Calculated properties

Task: estimate the LAK result for tetragonal zircon BiO$_4$V.
Answer: elastic stiffness c33 271 GPa, elastic stiffness c44 36.7 GPa and elastic stiffness c66 9.1 GPa

Q: What does B3LYP give for CdCu$_2$S$_4$Si [Pmn2$_1$]?
A: The theoretical bandgap is 2.5 eV.
Experiment gives it a band gap of 2.45 eV (wurtz-stannite, 300 K, indirect).

Task: estimate the r2SCAN+rVV10 result for hexagonal B$_2$Re.
Answer: shear modulus (isotropic average) 295 GPa, tensile modulus (isotropic) 694 GPa, isotropic Poisson's ratio 0.178, elastic stiffness c11 681 GPa, elastic stiffness c12 163 GPa and elastic stiffness c13 127 GPa
When it is measured, the shear modulus is 273 GPa (hexagonal B2Re type, 295 K, resonant ultrasound spectroscopy), the Young's modulus is 712 GPa (polycrystal, nanoindentation), the Poisson's ratio is 0.21 (hexagonal B2Re type, 295 K, resonant ultrasound spectroscopy), the C11 is 674 GPa (hexagonal B2Re type, 295 K, resonant ultrasound spectroscopy), the C12 is 192 GPa (hexagonal B2Re type, 295 K, resonant ultrasound spectroscopy) and the C13 is 185 GPa (295 K, resonant ultrasound spectroscopy).

Task: estimate the optB86b-vdW result for La$_3$Te$_4$ [I-43d].
Answer: longitudinal sound velocity 3.65 km/s, shear wave velocity 1.97 km/s and T$_{Debye}$ 206 K
In experiments on it, the Debye temperature is 205 K (calorimetric, low-temperature heat capacity).

Task: estimate the PBE0 result for BiGdPd [F-43m].
Answer: bulk modulus 85 GPa

Task: estimate the revPBE+D3 result for Br$_2$Fe [P-3m1] (remark: D3 may have made this false).
Answer: Fe spin moment 3.48 Bohr magnetons
When it is measured, the ordered moment is 3.9 μB (for Fe).

Task: estimate the r2SCAN+rVV10 result for zinc-blende InSb [F-43m].
Answer: unit-cell parameter a 6.522 Å
When it is measured, a = 6.479 Å (cubic).

Q: What does PBE0 give for rock-salt SYb?
A: The static dielectric constant is 13.
Experimentally, it has a static permittivity of 9.6 (77 K).

Task: estimate the optB88-vdW result for SSiZr [P4/nmm] (remark: the same as without the splitting, since it is a metal in optB88-vdW).
Answer: maximum phonon frequency at Γ with the non-analytical term correction 335 cm⁻¹

Task: estimate the optB86b-vdW result for AlCaF$_6$Li (LiCAF).
Answer: V/N 12 A^3/atom
In experiments on it, the volume is 11.63 Å³/atom (diffraction).

Q: What does HSEsol, Reuss's bound, as under hydrostatic pressure give for bismuthinite (Bi2S3) [Pnma]?
A: The bulk modulus is 30 GPa.
When it is measured, the bulk modulus is 36.6 GPa (pressure-volume equation of state).

Q: What does optB88-vdW give for Heusler Co2TiSn [Fm-3m]?
A: The V/N is 14 A^3/atom.
When Co2TiSn (Fm-3m) is measured, the volume is 13.91 Å³/atom (diffraction).